Computed values

NaCl-type potassium bromide / GW (G₀W₀@r2SCAN) / calculated direct gap E<sub>g</sub>,dir: 7.363 eV; vs expt.: optical gap = 6.7 eV (lowest absorption peak)
stannite Cu2ZnSiTe4 in I-42m, +2.4% biaxial strain in the (001) plane, other dimensions held / DFT-r2SCAN / calculated direct gap E<sub>g</sub>,dir: 0.414 eV; vs expt.: unstrained Cu2ZnSiTe4 (stannite, I-42m): band gap = 1.47 eV (300 K, direct)
LaSeTeTl in P-6m2, No. 187 / PET-OMat-S (machine-learned potential) / compression modulus: 31 GPa
AsGeSb<sub>3</sub>SnZn<sub>2</sub> in P1, No. 1, at 1.5 GPa / TM (remark: doubtful: the gap is so narrow that the bands may be crossed or inverted) / calculated direct gap E<sub>g</sub>,dir: 0.183 eV
Cu<sub>2</sub>Ta in Immm, No. 71 / BEEF-vdW / density of states N(E) averaged over approximately E<sub>F</sub> ± 0.2 eV: 0.399 states/eV per atom / mean carrier speed at the Fermi energy: 4.649 10⁵ m/s
LaMnO<sub>6</sub>Sb in P312, No. 149, +2% biaxial strain in the (0001) plane, other dimensions held / HISS / calculated band gap: 4.54 eV
SrHfSe3 in Amm2, on the lattice of BaHfSe3 / SCAN0 / strong-absorption edge at α = 10 × 10⁴ cm⁻¹: 2.784 eV / spectral reflectance at 589 nm: 24.80 % / refractive index at 589 nm: 2.984 / extinction coefficient at 589 nm: 0.000 / refractive index at 193 nm: 2.141 / extinction coefficient at 193 nm: 1.564
HfSe<sub>6</sub>Ti<sub>2</sub> in C2/m, No. 12, -1.6% biaxial strain in the (001) plane / DFT-PBEsol / density of states N(E) averaged over approximately E<sub>F</sub> ± 0.2 eV: 0.487 states/eV per atom / strain energy: 2.914 meV per atom / average of the two in-plane principal stresses (tension taken as positive): -1.199 GPa
neptunium monosulfide (NpS) in Pm-3m, No. 221 / DFT-PBEsol (remark: doubtful) / largest local spin magnetic moment μ<sub>spin</sub>: 4.188 μB; vs expt.: NpS (Fm-3m): ordered moment = 0.7 μB (for Np)
platinum(IV) fluoride (PtF<sub>4</sub>) in I4<sub>1</sub>md, No. 109 / DFT-HSE06 / calculated band gap: 3.38 eV
silver gallium ditelluride (AgGaTe<sub>2</sub>) in Amm2, No. 38, -1.6% uniaxial strain along [010] / DFT-r2SCAN / cell volume per atom: 31.0 Å3/atom; vs expt.: unstrained AgGaTe2 (I-42d): volume = 29.51 Å³/atom (diffraction)
AlIr<sub>6</sub>Sc<sub>5</sub> in Immm, No. 71 / DFT-HSE06 / formation energy: -1.21 eV per atom
C<sub>2</sub>H<sub>6</sub>Cl<sub>5</sub>SeTa in Cmc2<sub>1</sub>, No. 36, +2% biaxial strain in the (001) plane / HSE06+D3 / calculated direct gap E<sub>g</sub>,dir: 3.350 eV
AlGaP2Te4Se4 in P1, -0.5% uniaxial strain along [100] / HISS / electron effective mass m*: 0.57 m_e
AlNbRh<sub>4</sub> in F-43m, No. 216 / DFT-HSE06 (remark: without LO-TO splitting) / highest-frequency Γ mode without LO–TO splitting: 364 cm^-1
Na4TeO5 in I4 / DFT-HSE06 / calculated direct gap E<sub>g</sub>,dir: 3.760 eV